Simulation summary

r²SCAN predicts that delafossite ScCuO2 in R-3m, No. 166 has a calculated width of the largest electronic gap close to E_F of 2.465 eV and a calculated energy separation between the highest filled and lowest empty states of 2.465 eV. In the lab, it shows an optical gap of 3.88 eV (3-layer polytype, powder, UV-vis absorption spectra).
SCAN+rVV10 gives strontium orthostannate (Sr2SnO4) in Cmce, No. 64 a calculated width of the largest electronic gap close to E_F of 3.631 eV and a calculated energy separation between the highest filled and lowest empty states of 3.631 eV. As measured, it has an optical gap of 4.6 eV (roughly, at an unstated temperature, by optical absorption).
r²SCAN gives CuAuF5 in C2/c, No. 15 a calculated width of the largest electronic gap close to E_F of 1.491 eV and a calculated energy separation between the highest filled and lowest empty states of 1.491 eV.
r²SCAN predicts that substitutional C on the P site (CP) (site 1 of 3) in Ga6Al2N5P3 in Pm, No. 6 (1 out of 6) (remark: doubtful) has a calculated width of the largest electronic gap close to E_F of 0.351 eV.
HSE gives Ga substituting for Cd (site 5 of 7) in Cd7STe6 in R3m (1 in 21) a calculated width of the largest electronic gap close to E_F of 1.025 eV and a calculated energy separation between the highest filled and lowest empty states of 0.000 eV.
rMGGAC predicts that substitutional S on the O site (SO) (5-fold site) in palmierite-type Ba3Nb2O8 (12.5% S doping) has a calculated width of the largest electronic gap close to E_F of 4.550 eV and a calculated energy separation between the highest filled and lowest empty states of 4.550 eV.
WC gives substitutional Mg on the In site (MgIn) in InGa3P4 in Amm2, No. 38 (1 out of 4) a calculated width of the largest electronic gap close to E_F of 0.989 eV and a calculated energy separation between the highest filled and lowest empty states of 0.000 eV.
r²SCAN gives a neutral B monovacancy (VB) (site 2 of 2) in Al3B2P5 in R3m, No. 160 (30-atom supercell) (remark: doubtful: the moment doesn't fit the electron count, so bands are partly filled on this k-mesh) a calculated width of the largest electronic gap close to E_F of 0.558 eV and a calculated energy separation between the highest filled and lowest empty states of 0.000 eV.